DFT results

compound, space group, case, method, remark, result, observed
hexagonal AuNdGe, P63mc, -, GGA-PBE, -, volume per atom 22.9 Å^3/atom, -
monoclinic ZrFe2Br10, C2/m, -, r2SCAN+rVV10, -, max. atomic moment 3.91 Bohr magnetons; magnetization 0.00 T; energetic preference for ferromagnetism over the lowest-lying alternative ordering -8 meV per magnetic atom, -
trigonal Mg2CaSb2, P-3m1, -, r2SCANh, -, volume per atom 28.4 Å^3/atom, volume 28.51 Å³/atom (diffraction)
rhombohedral Co3SbO6, R3, -, r2SCAN+U, -, volume per atom 10.4 Å^3/atom, -
CoF4, P-1, -, r2SCAN+U, -, total magnetic moment per atom 0.00 μB per atom, -
orthorhombic Ti2CaO5, Pmmn, -, r²SCAN, -, volume per atom 12.8 Å^3/atom, -
rhombohedral RhK2CsF6, R3m, "element: K, temperature: 600, vacancies: 2", "PET-MAD, by classical dynamics", an upper limit, "base-10 logarithm of the potassium tracer diffusivity D* (or its upper bound) at 600 K and 2% vacancies on the K sublattice, by MD using a universal MLIP -7.36 cm²/s; log10 partial ionic conductivity of potassium at 600 K with 2% of K sites unoccupied (MD with a universal ML force field, value or upper bound) -2.85 S/cm", -
rhombohedral Tc2MnCaO6, R3, -, r²SCAN, -, K0 192 GPa, -
tetragonal NiYBC, P4/nmm, -, r2SCAN+rVV10, -, volume per atom 11.9 Å^3/atom, -
cubic perovskite AgNiF3, Pm-3m, -, r2SCAN+U, -, elastic shear modulus 37 GPa; Young's modulus 99 GPa, -
orthorhombic MnSmB2, Pnma, compare: mixture, RPBE against the same mixture, -, E_RPBE(compound) − E_RPBE(competing-phase mixture) 102 meV atom⁻¹, -
Ag2PbCu2Pd2O8, Fmmm, -, r²SCAN, -, volume per atom 14.8 Å^3/atom, -
tetragonal Be2LiNaN2, I4/mcm, -, HSE, -, calculated Eg^dir 3.60 eV, -
rhombohedral Mn2K3P2F, R-3m, -, r²SCAN, -, total magnetic moment per atom 0.00 μB per atom, -
orthorhombic MnReZr, Imma, -, r²SCAN, -, D_calc 11.15 g/cm^3; formation energy with respect to competing phases 13 meV atom⁻¹; cohesive energy of the solid 5.80 eV atom⁻¹; DOS at the Fermi level 0.76 per eV per atom, -
rhombohedral Al4Zr2C5, R-3m, -, r²SCAN, -, elastic shear modulus 138 GPa; Young's modulus 335 GPa, -
orthorhombic CrHfB4, Pbam, -, r²SCAN, the magnetic order is undecided, max. atomic moment 1.15 Bohr magnetons; magnetization 0.27 T; absolute value of the spin polarization at EF 24 %, -
orthorhombic Fe2Ta3Si3, Cmcm, -, r²SCAN, -, D_calc 11.19 g/cm^3; formation energy with respect to competing phases 53 meV atom⁻¹; cohesive energy of the solid 6.39 eV atom⁻¹; DOS at the Fermi level 0.42 per eV per atom, -
Ti9Ni7, Amm2, no spin, r²SCAN, -, D_calc 6.29 g/cm^3; cohesive energy of the solid 4.91 eV atom⁻¹; DOS at the Fermi level 1.129 per eV per atom, -
orthorhombic FeScSi, Pnma, -, r²SCAN, -, total magnetic moment per atom 0.00 μB per atom, -
monoclinic TiNa2Sb2O8, C2/m, -, r2SCAN+rVV10, -, K0 83 GPa, -
monoclinic BiCs2SbO4, C2, -, r2SCAN+rVV10, -, formation enthalpy -1.59 eV atom⁻¹, -
triclinic IrNaRbO4, P-1, -, r²SCAN, -, volume per atom 16.1 Å^3/atom, -
cubic ZnHg6Pm, Fm-3m, -, r²SCAN, -, D_calc 12.00 g/cm^3; formation energy with respect to competing phases 165 meV atom⁻¹; DOS at the Fermi level 0.73 per eV per atom, -